First-principles data

Formula, Space group, Method, Remark, Result, expt.
Ba3O2(PO4), Cm, DFT-HSE06, -, calculated least direct gap 2.41 eV, -
Tl6CdI2Br6, Fm-3m, DFT-HSE06, -, calculated least direct gap 3.07 eV; calculated band gap with spin-orbit coupling 2.50 eV; calculated least direct gap with spin-orbit coupling 2.50 eV, -
Cr1 K3 S3, C2/m, r2SCAN+rVV10, -, calculated least direct gap 0.76 eV, -
F7 Ni2 Rb1 Tl2, I4/mmm, DFT-HSE06, -, calculated least direct gap 4.95 eV; calculated band gap with spin-orbit coupling 4.79 eV, -
O13 Pb4 Rh1 Sb3, R3m, DFT-HSE06, -, calculated least direct gap 1.38 eV; calculated band gap with spin-orbit coupling 1.20 eV; calculated least direct gap with spin-orbit coupling 1.22 eV, -
CuS2O7, P-1, r2SCAN+U, -, calculated least direct gap 2.54 eV, -
Cs2 F5 Y1, P4/mmm, DFT-HSE06, -, calculated least direct gap 8.21 eV; calculated band gap with spin-orbit coupling 8.18 eV, -
Ag1 Br6 K2 Tl3, C2/m, DFT-HSE06, -, calculated least direct gap 3.61 eV; calculated band gap with spin-orbit coupling 3.33 eV; calculated least direct gap with spin-orbit coupling 3.47 eV, -
Br4 Cs2 Pt1, P4/mmm, r2SCAN+rVV10, -, calculated least direct gap 1.94 eV; calculated band gap with spin-orbit coupling 1.62 eV, -
Nd(NO3)3·6H2O, P-1, DFT-HSE06, 4f levels left out, calculated least direct gap 5.36 eV, -
zircon-type ScVO4, I41/amd, GW (G0W0 from r2SCAN), -, calculated least direct gap 4.68 eV; quasiparticle weight at valence top 0.74; quasiparticle weight at conduction bottom 0.75, "optical gap = 3.49 eV (77 K, lowest band of the luminescence excitation spectrum)"
Cr1 S4 V1, C2, DFT-HSE06, -, calculated least direct gap 0.96 eV, -
Ca2 La1 O6 Pa1, R3, DFT-HSE06, -, calculated least direct gap 5.46 eV; calculated band gap with spin-orbit coupling 5.16 eV; calculated least direct gap with spin-orbit coupling 5.18 eV, -
Mg1 O6 Pt2 Rh1, Cmmm, DFT-HSE06, -, calculated least direct gap 1.19 eV, -
Cr1 In2 Np1 O8, Cmmm, DFT-HSE06, -, calculated least direct gap 2.49 eV, -
KMnBrCl2, P4/mmm, DFT-HSE06, -, calculated least direct gap 5.24 eV, -